Computed values

Within r²SCAN, Ca6Ag5PdAl9 [Cm] (short dopant–dopant distance) is found to have an a-axis lattice constant of 13.43 Å, a cell length b of 12.96 Å, a unit-cell parameter c of 10.80 Å and a d_min(Pd–Pd) of 3.066 Å.
ordered Hf0.5Zr1.5C [P-3m1] was studied in r²SCAN, where its a-axis lattice constant equals 6.632 Å and its unit-cell parameter c equals 5.417 Å.
Within HSE, a cadmium-for-zinc substitution (site 1 of 2) in ordered Mg0.625Zn0.375O [R-3m] (Cd doping level: 16.7%) is found to have an a-axis lattice constant of 3.006 Å, a unit-cell parameter c of 59.22 Å, an avg. dopant–NN distance (6 neighbors) of 2.302 Å and a ΔV_atom/V_atom of 2.082 %.
As measured, Ag2GeS3 (Cmc21) has a = 11.79, b = 7.075, c = 6.342 Å (powder XRD refinement, on the paper's own axes). Ag2GeS3 [Cmc21] was studied in r²SCAN, where its a-axis lattice constant equals 11.82 Å, its cell length b equals 7.039 Å and its unit-cell parameter c equals 6.450 Å.
Within r²SCAN, Au5GaSn4 [P1] is found to have an a-axis lattice constant of 5.567 Å, a cell length b of 6.410 Å and a unit-cell parameter c of 6.849 Å.
A cadmium-for-indium substitution in beta-InSe [P63/mmc] (substituted fraction x = 1/16) was studied in r2SCAN+D3(BJ), where its a-axis lattice constant equals 4.043 Å, its unit-cell parameter c equals 16.72 Å, its avg. dopant–NN distance (4 neighbors) equals 2.669 Å and its ΔV_atom/V_atom equals -0.749 %.
Within r2SCAN+rVV10, CoCNO2H5Cl2 [C2/c] is found to have an a-axis lattice constant of 7.526 Å, a cell length b of 11.29 Å and a unit-cell parameter c of 6.803 Å.
Ta3CrSe8 [P-6m2] was studied in rVV10 (remark: not the ground state), where its a-axis lattice constant equals 3.490 Å and its unit-cell parameter c equals 25.34 Å.
Within r²SCAN, a carbon-for-sulfur substitution in V5S4 [I4/m] (substituted fraction x = 1/12) is found to have an a-axis lattice constant of 8.880 Å, a unit-cell parameter c of 3.150 Å, an avg. dopant–NN distance (6 neighbors) of 2.158 Å and a ΔV_atom/V_atom of -1.677 %.
Within HSE, a calcium-for-barium substitution in BaLa2ZnO5 [I4/mcm] (substituted fraction x = 1/4) is found to have an a-axis lattice constant of 6.884 Å, a unit-cell parameter c of 11.57 Å, an avg. dopant–NN distance (10 neighbors) of 2.933 Å and a ΔV_atom/V_atom of -0.386 %.
A palladium-for-cobalt substitution in Nb3Mo3CoAl [R3] (substituted fraction x = 1/4) was studied in r²SCAN, where its a-axis lattice constant equals 7.118 Å, its unit-cell parameter c equals 8.712 Å, its avg. dopant–NN distance (12 neighbors) equals 2.854 Å and its ΔV_atom/V_atom equals 0.815 %.
In the lab, Ba2ZnO3 (C2/c) shows a = 5.833, b = 11.376, c = 12.585 Å (cell quoted from Z. Anorg. Allg. Chem. 612, on the paper's own axes). Ba2ZnO3 [C2/c] was studied in r²SCAN, where its a-axis lattice constant equals 5.850 Å, its cell length b equals 11.37 Å, its unit-cell parameter c equals 12.58 Å and its conventional unit cell angle β equals 93.30 °.